First-principles data

| crystal | symmetry | case | measured | functional | remark | result |
|---|---|---|---|---|---|---|
| Cd3Al | P4/mmm | on the lattice of Ga3Al | - | PET-OMAD-S (machine-learned potential) | - | lowest optical phonon frequency at Γ (imaginary shown as negative) 68.26 cm^-1 |
| CdTe | P6_3/mmc | - | - | GGA-PBEsol | - | N(E) within ~0.2 eV of EF 0.221 states/eV per atom; mean Fermi speed 4.567 10⁵ m/s |
| In2Sn2O7 | C2/m | at 6 GPa | - | LDA | - | calculated smallest valence-to-conduction band gap at the same k-point 1.225 eV |
| BaMnS3 | P63/mmc | - | - | LDA | doubtful: it includes the strain energy of another functional's geometry | E_f -1.42 eV atom⁻¹ |
| AlGaSbAs | Cm | - | - | GGA-PBEsol | - | mean atomic volume 25.9 Å^3/atom |
| BaSrZr2O6 | Fm-3m | - | - | SevenNet-0 (machine-learned potential) | - | Voigt–Reuss–Hill shear modulus 87.35 GPa; E_Hill 220.6 GPa; elastic constant C11 298.2 GPa; elastic constant C12 83.29 GPa; elastic constant C44 76.03 GPa; polycrystalline Poisson's ratio ν (Hill average) 0.263 |
| TiV2NbO8 | Cmm2 | +2.25% shear strain between [001] and [100] | - | GGA-PBEsol | - | mean nearest-neighbour distance 1.907 angstrom; minimum first-shell distance around V 1.844 angstrom; first-shell V bond distance (max.) 2.036 angstrom |
| ZrTiN2 | P-6m2 | started as P-6m2 | - | WC | - | N(E) within ~0.2 eV of EF 0.287 states/eV per atom |
| BC2P | P222_1 | -3.6% uniaxial strain along [100], other dimensions held | - | PBE+D3(BJ) | doubtful: it includes the strain energy of another functional's geometry | strain energy per atom 10.34 meV per atom |
| ZrTaCN | P4/mmm | -0.8% uniaxial strain along [001] | - | r²SCAN | - | mean atomic volume 11.6 Å^3/atom |
| Ta6AlSi | Pm-3 | - | - | SevenNet-l3i5 (machine-learned potential) | - | bulk modulus B 176 GPa |
| Pb2FeNbO6 | Fm-3m | at 5 GPa | PbFe0.5Nb0.5O3 (alloy, rhombohedral perovskite, R3) at ambient pressure: ordered moment 0.8 μB (polycrystal, for Fe, 77 K, neutron diffraction) | r²SCAN | - | max. atomic spin moment ms 4.128 μB |
| Ru2Co3Au3 | P4mm | -1% uniaxial strain along [100] | - | MACE-MPA-0 (machine-learned potential) | - | strain energy per atom 0.507 meV per atom; uniaxial stress (tension positive) -1.100 GPa |
| ZrSnSe4 | - | 2D sheet | - | AM05 | - | workfunction 5.91 eV |
| WS2 | P6_3/mmc | - | refractive index 2.44 (layered, uniaxial, at 1550 nm, along c, spectroscopic ellipsometry); WS2 (3R, R3m): electronic permittivity 6.8 (along c, from reflectance at 0.83 um, at liquid-nitrogen temperature) | PBE+D3(BJ) | - | lowest optical phonon frequency at Γ (imaginary shown as negative) 29.22 cm^-1; one-third of the trace of the high-frequency dielectric tensor 11.63; zero-frequency electronic refractive index (directional average) 3.410 |
| Nb4CP3 | Pmmm | at 15 GPa | - | GGA-PBEsol | - | unit-cell parameter a 3.323 angstrom; lattice parameter b 4.795 angstrom; lattice constant c 6.923 angstrom; density ρ 7.173 g/cc; mean nearest-neighbour distance 2.318 angstrom; minimum first-shell distance around C 2.191 angstrom |